rhombohedral ZnCd4Mg2Te7 [R3m] | HSE12s | calculated band gap 1.88 eV
tetragonal Ru2ZnB2 [P4/mbm], on the lattice of MgRu2B2 | r²SCAN | mean distance to the nearest neighbour 2.211 Å | mean distance from the Zn site to its 14 nearest neighbours 2.640 Å
triclinic Nb2W [P-1], on the lattice of WMo2 | r²SCAN | mean distance to the nearest neighbour 2.696 Å | mean distance from the Nb site to its 8 nearest neighbours 2.737 Å
K4OBr2 [I4/mmm] | GGA-PBEsol | volume 30.3 Å³ per atom; vs measured: volume = 31.25 Å³/atom (diffraction)
tetragonal Ag2MgSiTe4 [I-42m], -2% biaxial strain in the (100) plane | SG4 | energy relative to the unstrained cell 2.908 meV/atom | mean in-plane stress, positive in tension -0.757 GPa
monoclinic KSiH3 [P21/m] | r²SCAN | electron effective mass 0.72 electron masses
tetragonal Al2CuAg [I4/mmm], on the lattice of AgCuZn2 | GGA-PBEsol | phonon-limited resistivity at 300 K 7.9 μΩ cm
orthorhombic Al2V2NbTa [Imm2] | BEEF-vdW | density of states within about 0.4 eV of the Fermi level 0.890 states/eV per atom | energy of mixing from TaVAl and NbVAl in the Imma structure 1.419 meV/atom
MoNi3 [Pmmm] | HSE (remark: doubtful: it includes the strain energy of another functional's geometry) | energy relative to the I4/mmm structure 58.99 meV/atom
chalcopyrite SnCdAs2 [I-42d], -1.5% biaxial strain in the (100) plane | LDA | lowest optical phonon at the zone centre (negative if imaginary) 38.86 cm⁻¹
trigonal As2O3 [P31c] | HSE | calculated smallest direct gap 4.090 eV; vs measured: As2O3 (monoclinic, P21/c): band gap = 4.0 eV
trigonal SnYCsCl6 [P312] | HSE06+BSE | binding energy of the lowest direct exciton 1.245 eV | energy of the lowest bright exciton 3.625 eV | refractive index at 589 nm with excitons 1.974
Nb3Au [P4/mmm] | PET-OMAD-S (machine-learned potential) | elastic constant C44 43.97 GPa | Poisson's ratio (Hill average) 0.378 | longitudinal speed of sound in a polycrystal 4.489 km/s | transverse speed of sound in a polycrystal 1.989 km/s | elastic Debye temperature 258.0 K; vs measured: Nb3Au (Pm-3n): Debye temperature = 253 K (by calorimetry)
h-BN [P63/mmc], +1.2% shear strain between [11-20] and [0001] | LDA | lowest optical phonon at the zone centre (negative if imaginary) 53.04 cm⁻¹
tetragonal AlAgZr [I4mm] | OFR2 | density of states within about 0.2 eV of the Fermi level 0.468 states/eV per atom | mean Fermi velocity 4.565 10⁵ m/s
rhombohedral SiSbTe3 [R-3] | rVV10 | volume 33.3 Å³ per atom